Calculated properties

At the DFT-HSE06 level, Al1 B1 Ga2 N4 (space group P4̄2m) (+2.25% shear strain between [100] and [001]) shows a calculated lowest direct band-gap energy E_dir of 4.240 eV.
At the DFT-r2SCAN level, O2 Sn1 (space group Pbca) (+1.5% biaxial strain in the (001) plane) shows a calculated lowest direct band-gap energy E_dir of 1.324 eV. When unstrained O2 Sn1 (rutile, P42/mnm) is measured, the band gap is 3.6 eV (single crystal).
At the DFT-HSE06 level, K2MgH3F (space group Immm) (-1% biaxial strain in the (001) plane) shows a calculated lowest direct band-gap energy E_dir of 5.061 eV.
At the HISS+SOC level, Ba1 O8 Sn1 V2 (space group P3̄m1) shows a calculated lowest direct band-gap energy E_dir of 6.015 eV, an isotropic shear modulus μ (Hill approximation) of 32.76 GPa, a VRH Young's modulus of 86.09 GPa, a single-crystal elastic constant C11 of 153.1 GPa, a single-crystal elastic constant C12 of 75.01 GPa and a single-crystal elastic constant C13 of 41.77 GPa.
At the GW (G0W0@HSE06) level, ordered Sc₀.₇₅In₀.₂₅N (space group Pm3̄m) shows a calculated lowest direct band-gap energy E_dir of 1.659 eV.
According to mTASK, AuAsO2 (space group P21/m) (+1.6% biaxial strain in the (001) plane) has a calculated lowest direct band-gap energy E_dir of 2.529 eV.
At the r²SCAN+rVV10 level, ordered In₀.₇₅Ga₀.₂₅Se₀.₇₅S₀.₂₅ (space group Cm) (at 6 GPa) shows a calculated lowest direct band-gap energy E_dir of 1.064 eV.
At the TASK level, zinc-blende Si₀.₅Ge₀.₅ (+1.2% shear strain between [001] and [110]) shows a calculated lowest direct band-gap energy E_dir of 2.632 eV.
According to r²SCANh, ordered HgSn₀.₅Si₀.₅P₂ (space group I4̄) has a calculated lowest direct band-gap energy E_dir of 1.326 eV.
According to DFT-HSE06, Cl2 Hg1 Sb2 Se2 (space group C2/m) (+2.4% biaxial strain in the (001) plane) has a calculated lowest direct band-gap energy E_dir of 1.471 eV.
At the DFT-HSE06 level, famatinite (Cu₃SbS₄) (+2.4% biaxial strain in the (100) plane, other dimensions held) (remark: doubtful) shows a calculated lowest direct band-gap energy E_dir of 0.741 eV. When unstrained Cu3SbS4 (famatinite, I-42m) is measured, the band gap is 0.74 eV (298 K).
According to DD-RSH-CAM, ordered K₀.₅Rb₁.₅PdH₂ (space group Amm2) (-2.4% uniaxial strain along [010], other dimensions held) has a calculated lowest direct band-gap energy E_dir of 2.628 eV.
At the sX-LDA level, B1 Ga1 P2 (space group P3m1) (+2.4% biaxial strain in the (10-10) plane) shows a calculated lowest direct band-gap energy E_dir of 1.234 eV.
At the GLLB-SC level, MgZn2Se3 (space group I-4m2) (-1% biaxial strain in the (001) plane) shows a calculated lowest direct band-gap energy E_dir of 2.985 eV.
According to DD-r²SCANH, zinc-blende CdS (space group F-43m) (-0.75% uniaxial strain along [111]) has a calculated lowest direct band-gap energy E_dir of 2.415 eV. Measurements on unstrained CdS (sphalerite, F-43m) find a band gap of 2.42 eV (298 K).
At the GW (G0W0@r²SCAN) level, Zn3S2Se (space group Cmc21) shows a calculated lowest direct band-gap energy E_dir of 3.313 eV.
At the HSE12 level, Be1 C4 Mg1 (space group Cmmm) shows a calculated lowest direct band-gap energy E_dir of 4.003 eV.
According to DFT-r2SCAN, Be3 Cd2 S7 Zn2 (space group R3m) (on the lattice of Be3Cd2Zn2Se7) has a calculated lowest direct band-gap energy E_dir of 2.037 eV.
At the evGW@r²SCAN level, Ca1 Pb1 Sr2 Te4 (space group P2/m) shows a calculated lowest direct band-gap energy E_dir of 3.254 eV.
According to LDA (VWN), Cs2Na2HgSb2 (space group R-3m) (on the lattice of Cs2Na2HgAs2) has a calculated lowest direct band-gap energy E_dir of 0.892 eV.
At the HSEsol level, Al7 As3 P2 Sb2 (space group R3m) shows a calculated lowest direct band-gap energy E_dir of 1.306 eV.
According to HISS, Sn5SSe3Te (space group I4mm) has a calculated lowest direct band-gap energy E_dir of 0.362 eV and a hole effective mass m_h* harmonically averaged over directions of 0.137 m_e.
According to revPBE0, Al2 B1 N1 P2 (space group Cm) has a calculated lowest direct band-gap energy E_dir of 1.749 eV.
At the GW (G0W0@HSE06) level, Si2 Sn1 (space group C2/m) shows a calculated lowest direct band-gap energy E_dir of 1.166 eV.
At the WC level, K1 Rb1 Sn1 Zn1 (space group P2₁/m) (+3.6% biaxial strain in the (001) plane) (remark: doubtful: the k-points may have missed a band edge, or a crossing of bands) shows a calculated lowest direct band-gap energy E_dir of 0.639 eV.
At the DFT-HSE06 level, Ag1 Bi1 F6 Li2 (space group R3) shows a calculated lowest direct band-gap energy E_dir of 5.434 eV.
At the AM05+U level, ordered Cd₀.₈Hg₀.₂S₀.₈Te₀.₂ (space group I4̄m2) shows a calculated lowest direct band-gap energy E_dir of 0.278 eV.
At the DD-r²SCANH+SOC level, Ba2HfPtO6 (space group Fm-3m) shows a calculated lowest direct band-gap energy E_dir of 3.786 eV.
At the r²SCAN+SOC level, Cl4 Cs1 K2 Tl1 (space group P2/m) (+0.8% biaxial strain in the (001) plane) shows a calculated lowest direct band-gap energy E_dir of 4.302 eV.
According to HSE12s, Ge1 S1 (space group P3m1) (+1% biaxial strain in the (0001) plane) has a calculated lowest direct band-gap energy E_dir of 2.186 eV. Measurements on unstrained Ge1 S1 (Pnma) find a smallest direct gap of 1.6 eV (single crystal, room-temperature absorption).
According to DFT (LDA), Al3 As1 Sb2 (space group Imm2) has a calculated lowest direct band-gap energy E_dir of 1.006 eV.
At the r²SCAN+rVV10 level, O1 Te5 W3 (space group Cm) shows a calculated lowest direct band-gap energy E_dir of 1.005 eV.